Calculated properties

MoS2 (molybdenum disulfide), sheet, uniaxially strained by -1.5% along a shortest lattice vector by r²SCAN => EA 4.3 eV
IrRu2HfO8 (C2/m, monoclinic) by LDA => density of electronic states g(E) within roughly 0.4 eV on either side of the Fermi level 0.599 states/eV per atom
Ag2Li (P2/m, monoclinic), +1.5% [010] uniaxial strain, lateral dimensions fixed by LDA => lowest optical phonon frequency at Γ (imaginary shown as negative) 50.65 1/cm
Ag2K2SeTe (P4mm, tetragonal), under uniaxial strain of +1.6% in the [001] direction by GGA-PBE => energy relative to the unstrained structure 0.601 meV atom⁻¹, uniaxial stress (tension positive) 0.386 GPa
SrTiO3 (strontium titanate) (R3m, rhombohedral) by HSE06 => theoretical bandgap 3.5 eV [observed: SrTiO3 (Pm-3m): band gap 3.2 eV (bulk)]
TaNbO4 (Cmmm) by GGA-PBE => density of electronic states g(E) within roughly 0.2 eV on either side of the Fermi level 0.496 states/eV per atom
Mo3GeSi5 (Cm, monoclinic) by AM05 => E_f -0.6 eV atom⁻¹
PbSi5C6 (P3m1, trigonal) by GFN1-xTB (tight binding) (remark: without LO-TO splitting) => ω_max(Γ) 882 1/cm
MoWSe4, sheet by GGA-PBE => lowest optical phonon frequency at Γ (imaginary shown as negative) 100.1 1/cm
Cd3Nb2Sb4 (P-43m, cubic) by MACE-MPA-0 (machine-learned potential) => E_f 0.2 eV atom⁻¹
SiO2 (Cc), -3% uniaxial strain along [100] by PBE+D3 => theoretical bandgap 5.8 eV [observed: unstrained SiO2 (phase not stated): band gap 9.0 eV (300 K)]
Ni2PtCoSi4 (P21/m, monoclinic), +1.6% (001) biaxial strain, out-of-plane dimension fixed by GGA-PBE => average distance from each atom to its closest neighbor 2.332 angstrom, min. Co–1NN distance 2.314 angstrom, maximum first-shell Co–neighbour separation r_max 2.849 angstrom
beta-tin Si (I41/amd) by SCC-DFTB (tight binding) => density of electronic states g(E) within roughly 0.2 eV on either side of the Fermi level 0.405 states/eV per atom, average Fermi velocity 10.79 10⁵ m/s
rhombohedral Al4C3 (R-3m) by PET-OMat-S+D3(BJ) (machine-learned potential) => cell volume per atom 11 A^3/atom [observed: volume 11.42 Å³/atom (diffraction)]
Si3GeSn2 (I-4m2, tetragonal), P = 3 GPa by SevenNet-l3i5 (machine-learned potential) => lowest optical phonon frequency at Γ (imaginary shown as negative) 72.80 1/cm
BAl3N4 (Cm, monoclinic) by GGA-PBEsol => cell volume per atom 9 A^3/atom